Computed values

RbIO2Cl2 in Cmcm | r2SCAN+rVV10 | calculated direct band gap 3.75 eV | calculated band gap in the presence of spin-orbit coupling 3.69 eV
BiCaCsI₆ in P312 | r2SCAN+rVV10 | iodine 5p band centre (filled states only, valence band top at zero) -0.97 eV
Ti₂ON₂ in P1 | DFT-r2SCAN | me* 0.95 mₑ
Mn₂EuSb₂ in P-3m1 | DFT-HSE06 | calculated direct band gap 1.58 eV
Tl2BiAsTe4 in P2/m | r2SCAN+rVV10 | occupation n_6s per Tl atom 1.9 | thallium 6s band centre (filled states only, valence band top at zero) -5.30 eV | occupation n_6p per Tl atom 1.2 | occupation n_6s per Bi atom 2.0 | bismuth 6s band centre (filled states only, valence band top at zero) -10.90 eV | occupation n_6p per Bi atom 2.6
InRh₂Sc₆ in Immm | DFT-r2SCAN | d(log moment)/d(log volume) -2.21 | bulk modulus −V(∂P/∂V) 81.5 GPa
ordered Cs₀.₅Li₀.₅ZnH₃ in C2/c | r2SCAN shifted to the HSE06 gap | optical absorption edge at 1 μm⁻¹ (direct transitions only) 5.05 eV | calculated E_onset − Eg 0.45 eV | optical absorption edge at 10 μm⁻¹ (direct transitions only) 5.46 eV | absorption coefficient at 589 nm from direct transitions 0.00 per μm | ideal PCE at 0.5 μm absorber thickness (direct transitions only) 0.0 %
Rh₉CrV₂ in P4/mmm | DFT-r2SCAN | ρ × λ (worst axis) 11.0 ×10⁻¹⁶ Ω m² | spin polarisation of the current -12 %
AuAsOSe in P2₁ | DFT-r2SCAN | DOS effective mass md* of the conduction band 3.7 mₑ | conduction-band effective DOS at 300 K 1.8e+20 cm⁻³ | energy difference between the first and second conduction bands 0.00 eV | hole effective mass 1.8 mₑ | density-of-states mass md* for holes 2.9 mₑ | effective density of states at the valence band edge at 300 K 1.3e+20 cm⁻³
La2PtSn4 in Amm2 | DFT-r2SCAN | spectral position of the reflectivity minimum 450 nm | reflectance at the dip 46 %
CrCoRbTe₃ in P2₁/m | r2SCAN+rVV10 | mean atomic volume 29 Å³/atom
HgLiFrPo₂ in Cmme | r2SCAN+rVV10 | mean atomic volume 39 Å³/atom
Sc2Rh2GaAl3 in Cm | DFT-r2SCAN | spectral position of the reflectivity minimum 480 nm | reflectance at the dip 45 %
Al₂Cu₃Ca in P6/mmm | DFT-r2SCAN | dNN(Cu–Al) 2.51 angstrom | dNN(Ca–Al) 3.05 angstrom
NbTiHf₂N in P4/mmm | DFT-r2SCAN | occupation n_5d per Hf atom 2.9 | EF-referenced center of mass of the occupied Hf 5d partial DOS -2.00 eV | occupation n_3d per Ti atom 2.6 | EF-referenced center of mass of the occupied Ti 3d partial DOS -1.87 eV | occupation n_4d per Nb atom 4.3 | EF-referenced center of mass of the occupied Nb 4d partial DOS -1.33 eV
VRb₂OF₅ in I4mm | DFT-r2SCAN | occupation n_4p per Rb atom 6.0 | rubidium 4p band centre (filled states only, valence band top at zero) -6.93 eV | occupation n_3d per V atom 2.7 | vanadium 3d band centre (filled states only, valence band top at zero) -3.07 eV | occupation n_2p per O atom 4.6 | oxygen 2p band centre (filled states only, valence band top at zero) -1.10 eV
Au₃AgBa₈ in R-3m | r2SCAN+rVV10 | formation energy from the elements -0.4 eV/atom
Cu₃Ta₂Ge in P6₃/mmc | DFT-r2SCAN | mean net atomic charge of Ta from Bader analysis 0.82 e | mean net atomic charge of Cu from Bader analysis -0.37 e | mean net atomic charge of Ge from Bader analysis -0.53 e
PbBa₂ in Pnma | DFT-r2SCAN | electron m* (∥ b) 0.16 mₑ | electron m* (∥ a) 0.52 mₑ | electron effective mass along [001] 0.69 mₑ
poitevinite (CuSO₄·H₂O) | r2SCAN+rVV10 | formation energy from the elements -1.2 eV/atom [lab value: formation enthalpy = -1085.8 kJ/mol for CuSO4(H2O)]
SnCs₄O₄ in P2₁/c | r2SCAN+rVV10 | DOS effective mass md* of the conduction band 0.38 mₑ | conduction-band effective DOS at 300 K 5.9e+18 cm⁻³ | energy difference between the first and second conduction bands 1.12 eV | hole effective mass 17 mₑ | density-of-states mass md* for holes 15 mₑ | effective density of states at the valence band edge at 300 K 1.5e+21 cm⁻³
MgK₃H₅ in I4/mcm | DFT-r2SCAN | dNN(Mg–H) 1.84 angstrom | dNN(K–H) 2.68 angstrom
V₂HfSrO₈ in C2/m | DFT-r2SCAN | shear modulus 32.8 GPa | Young's modulus E 82.8 GPa | Poisson's ratio ν 0.26 | D_calc 4.48 g/cm3 | bulk modulus −V(∂P/∂V) 48.5 GPa | universal elastic anisotropy index 1.4
LiCaSn in P-6m2 | DFT-r2SCAN | occupation n_5s per Sn atom 1.6 | EF-referenced center of mass of the occupied Sn 5s partial DOS -6.61 eV | occupation n_5p per Sn atom 4.0 | EF-referenced center of mass of the occupied Sn 5p partial DOS -1.15 eV
ZrBaAs in P4/nmm | r2SCAN+rVV10 | formation energy from the elements -1.0 eV/atom
PdYGe₃ in P2/m | DFT-r2SCAN | real part of the dielectric function at 633 nm 2.7 | imaginary permittivity ε″ at 633 nm 20
Mg4Pd5Sb4 in R3m | DFT-r2SCAN (remark: metallic, and in good metals electrons carry most of the heat) | ratio of bulk to shear moduli (K/G) 2.82 | longitudinal sound velocity 4.41 km/s | vt 2.17 km/s | mean sound velocity vm 2.43 km/s | Debye temperature (ΘD) 268 K | glass limit of κ_lat 0.67 W m⁻¹ K⁻¹ [lab value: MgPd1.25Sb (alloy, F-43m): Debye temperature = 287 K (calorimetric, low-temperature heat capacity)]
Ni₃Sc₂Si₅ in Ibam | DFT-r2SCAN | lightness in the CIE L*a*b* color space 76 | a* value 1 | CIE b* 0.00 | chroma in the CIE L*a*b* colour space 2
BaUP2S8 in P42/mbc | r2SCAN+rVV10 | saturation magnetisation μ_0M_s 0.076 T
InPd₂Mg₂ in R-3m | DFT-r2SCAN | unscreened Drude plasma frequency ħω_p 6.98 eV | minimum principal-axis bare plasma energy ħω_p,min 5.52 eV | lowest plasmon frequency 11.90 eV | localised surface plasmon Q factor (−ε1/ε2) for 633 nm light 1.4 | solar absorptance of an opaque sample 32 % | visible light transmittance of a 10 nm film 53 %
Ga₃Zn₃Ta in R-3m | DFT-r2SCAN | ε2^inter(3 eV) 22 | ε2^inter(5 eV) 11
GaAu₂AgBa in I-4m2 | DFT-r2SCAN | ε2^inter(0.5 eV) 59 | ε2^inter(0.75 eV) 39 | ε2^inter(1 eV) 34 | ε2^inter(1.25 eV) 25 | ε2^inter(1.5 eV) 18 | ε2^inter(2 eV) 13